Calculated properties

[r2SCAN+D4] BiCdLi (space group P6_3mc, #186): modulus of rigidity = 12 GPa, Young's modulus = 33 GPa
[DFT-HSE06] titanium dioxide-II: computed band gap = 4.19 eV; vs experiment: TiO2 (Pbcn): band gap 3.18 eV (powder, nanostructure, valence-loss EELS and UV-VIS diffuse reflectance)
[DFT-r2SCAN] Mg3O4V (space group P6_3/mmc, #194): net magnetization = 0.00 μ_B/atom
[DFT-r2SCAN] Hf2NbFe (space group P-3m1) (remark: the magnetic order is undecided): net magnetization = 0.43 μ_B/atom
[r2SCAN+rVV10] Fr2KSb (space group F-43m, #216): computed V(dE_g/dV) = -3.41 eV, bandgap shift per unit pressure = 238.4 meV per GPa, computed hydrostatic deformation potential of the lowest direct gap (dE_g^dir/dlnV) = -4.14 eV
[DFT-r2SCAN] magnesium metaborate (MgB2O4) (space group C222, #21): enthalpy of formation = -2.51 eV atom⁻¹
[r2SCAN+rVV10] Be2Se3Zn (space group I-4m2, #119): volume = 18.8 Å^3/atom
[DFT-r2SCAN] Cu2HfO3 (space group P2_1/c, #14): density ρ = 7.49 g/cm3, cohesive energy of the solid = 5.87 eV atom⁻¹
[DFT-r2SCAN] Ca3Sc (space group P312, #149): largest site-resolved magnetic moment = 0.63 μ_B, volume magnetization μ_0M = 0.00 T, abs((N_↑ − N_↓)/(N_↑ + N_↓)) at E_F = 0.00 %, FM stabilisation energy against the most favourable competing order = -44 meV per magnetic atom
[DFT-r2SCAN] Co4Sn (space group R-3m, #166): net magnetization = 1.43 μ_B/atom
[DFT-PBEsol] H2Hf2Mg3N6O2Ta2 (space group R-3m, #166), plane: (0 0 1), along: 1 0 0: τ_ideal = 1.1 GPa, shear strain at maximum shear stress = 2 %
[DFT-r2SCAN] Ca3N3Ti (space group Cmcm, #63): density ρ = 3.02 g/cm3, E_compound − E_competing phases = 103 meV atom⁻¹, cohesive energy of the solid = 4.86 eV atom⁻¹
[DFT-HSE06] IMg2P3 (space group R-3m, #166): computed minimum direct band gap = 2.72 eV, computed band-gap energy (incl. SOC) = 2.70 eV
[DFT-r2SCAN] ScSiO2N (space group Pna21): modulus of rigidity = 125 GPa, Young's modulus = 301 GPa
[DFT-r2SCAN] Ni3Pt4(001) surface (space group I4/mmm, #139): work function φ = 5.52 eV
[r2SCAN+U] cupric oxide (CuO) (space group Pbam, #55): density ρ = 6.32 g/cm3, E_compound − E_competing phases = 28 meV atom⁻¹; vs experiment: CuO (monoclinic, C2/c): density 6.4 g/cm³ (298 K)
[DFT-r2SCAN] Ga7Pt4 (space group Fd-3m, #227): enthalpy of formation = -0.54 eV atom⁻¹
[DFT-HSE06] Br2CsI2Tl (space group Pnna, #52): net magnetization = 0.00 μ_B/atom
[r2SCAN+rVV10] Ag3PtSbTe4 (space group P2_1, #4): enthalpy of formation = -0.17 eV atom⁻¹
[DFT-r2SCAN] Au5SrTi3 (space group P2_1/m, #11): enthalpy of formation = -0.52 eV atom⁻¹
[DFT-r2SCAN] Mg2O4Ru (space group P4_122, #91): volume = 10.8 Å^3/atom
[r2SCAN+rVV10] YCuAlP (space group P21/m): density ρ = 4.89 g/cm3, E_compound − E_competing phases = 57 meV atom⁻¹, cohesive energy of the solid = 4.94 eV atom⁻¹, density of states at the Fermi energy = 0.15 per eV per atom
[PBEsol+DMFT at 600 K with a fixed double counting, paramagnetic] CaFe2N3 (space group Cmc21), double counting: fixed, bands: pbesol, kelvin: 600: charge gap of the paramagnetic DMFT solution = 0.0 eV, m*/m_band (DMFT) = 1.93, DMFT Sommerfeld coefficient per mole of formula units = 17.9 mJ/(mol K²), largest long-lived local moment along one axis in paramagnetic DMFT = 0.92 μ_B, largest instantaneous local magnetic moment along one axis from DMFT = 2.13 μ_B
[r2SCAN+rVV10] FeHfNS2 (space group P-3m1): enthalpy of formation = -1.22 eV atom⁻¹